Simulation summary

Q: What does r²SCAN+rVV10 give for TaRhNi4 (F-43m) (+0.75% biaxial strain in the (001) plane)?
A: The volume is 12 Å³/atom.

Task: estimate the SG4 result for tetragonal Ir₂HfLa (P4/mmm).
Answer: volume 19 Å³/atom

Measurements on unstrained Ga2Se3 (Cc) find a volume of 24.56 Å³/atom (diffraction).
Q: What does DFT-r2SCAN give for tetragonal digallium triselenide (I4₁md) (+1.2% biaxial strain in the (001) plane)?
A: The volume is 29 Å³/atom.

Q: What does DFT-PBEsol give for trigonal YLaCN₂O₂ (P3m1) (at 5 GPa)?
A: The volume is 14 Å³/atom.

Q: What does PET-OMAD-S (machine-learned potential) give for monoclinic CdPb₅S₆ (C2/m)?
A: The volume is 25 Å³/atom.

Q: What does DFT-PBEsol give for cubic SnAu₄Sc₄Ge₃ (P-43m)?
A: The volume is 20 Å³/atom.

As measured, unstrained I (Cmce) has a volume of 41.15 Å³/atom (100 K, diffraction).
Task: estimate the DFT (LDA) result for monoclinic iodine (P2/c) (-1% biaxial strain in the (001) plane).
Answer: volume 38 Å³/atom

Q: What does DFT-PBEsol give for triclinic AlGaCdSSe₃ (P1) (-2% biaxial strain in the (001) plane)?
A: The volume is 24 Å³/atom.

Task: estimate the r²SCAN+rVV10 result for trigonal AlZnNiZr (P-3m1).
Answer: volume 15 Å³/atom

Q: What does SevenNet-0 (machine-learned potential) give for monoclinic Zn₄MgS₃Te₂ (Cm)?
A: The volume is 24 Å³/atom.

Q: What does DFT-PBEsol give for V4InC2As (P-6m2)?
A: The volume is 12 Å³/atom.

Q: What does DFT-HSE06 give for trigonal Ga₆N₃PAs₂ (P31m)?
A: The volume is 16 Å³/atom.

Task: estimate the DFT (LDA) result for NiPdIn4 (P4/mmm).
Answer: volume 20 Å³/atom

Q: What does r²SCAN-L give for tetragonal InAgAuSn (I-4m2)?
A: The volume is 22 Å³/atom.

Q: What does DFT-PBEsol give for orthorhombic In₇N₃As₃Sb (Imm2) (-0.8% uniaxial strain along [001])?
A: The volume is 23 Å³/atom.

Task: estimate the DFT-r2SCAN result for rhombohedral Cd₆BeSeTe₆ (R3m).
Answer: volume 33 Å³/atom

In experiments on unstrained Ba2LaRuO6 (P-1), the volume is 15.59 Å³/atom (diffraction).
Task: estimate the DFT-HSE06 result for Ba2LaRuO6 (R-3) (-2% uniaxial strain along [11-20]) (remark: not the ground state).
Answer: volume 15 Å³/atom

Task: estimate the DFT-PBEsol result for monoclinic SnSi₅N₈ (Pm).
Answer: volume 11 Å³/atom

Task: estimate the GFN1-xTB (tight binding) result for In3Ga2AlAs6 (P3m1).
Answer: volume 25 Å³/atom

Q: What does r²SCAN+rVV10 give for tetragonal LaPtGe₂Sn (I4mm)?
A: The volume is 22 Å³/atom.

Q: What does vdW-DF2 give for tetragonal Zn₂LaMg₂ (I4/mmm) (-1% biaxial strain in the (110) plane)?
A: The volume is 23 Å³/atom.

Task: estimate the MACE-MPA-0 (machine-learned potential) result for PbSe2O6 (P21/c).
Answer: volume 17 Å³/atom

Task: estimate the PET-OMAD-S (machine-learned potential) result for tetragonal Be₂Ta₃ (P4/mbm).
Answer: volume 14 Å³/atom

Task: estimate the DFT-HSE06 result for PtNi (R-3m) (+1% biaxial strain in the (11-20) plane).
Answer: volume 14 Å³/atom

Q: What does DFT-PBEsol give for tetragonal PbHfO₄ (P-42₁m)?
A: The volume is 13 Å³/atom.

Q: What does MACE-MPA-0 (machine-learned potential) give for trigonal TiCrSi₂C₄ (P3m1)?
A: The volume is 11 Å³/atom.

Q: What does PET-MAD-S 1.6 (machine-learned potential) give for rhombohedral Tl₄CdSb₄Se (R3m)?
A: The volume is 36 Å³/atom.

Task: estimate the DFT-HSE06 result for rhombohedral Cu₂MgSr (R-3m).
Answer: volume 24 Å³/atom

Task: estimate the N12 result for rhombohedral MnSrF₆ (R-3m).
Answer: volume 12 Å³/atom

In experiments on unstrained CeO2 (Fm-3m), the volume is 13.20 Å³/atom (diffraction).
Task: estimate the SOGGA result for ceria (cerium dioxide) (Fm-3m) (+1.5% uniaxial strain along [001]).
Answer: volume 13 Å³/atom

Q: What does PET-OMat-S (machine-learned potential) give for tetragonal RhZrSc₄ (P4/mmm)?
A: The volume is 22 Å³/atom.

Q: What does MACE-MPA-0 (machine-learned potential) give for cubic Al₃Mn₅ (Im-3m)?
A: The volume is 13 Å³/atom.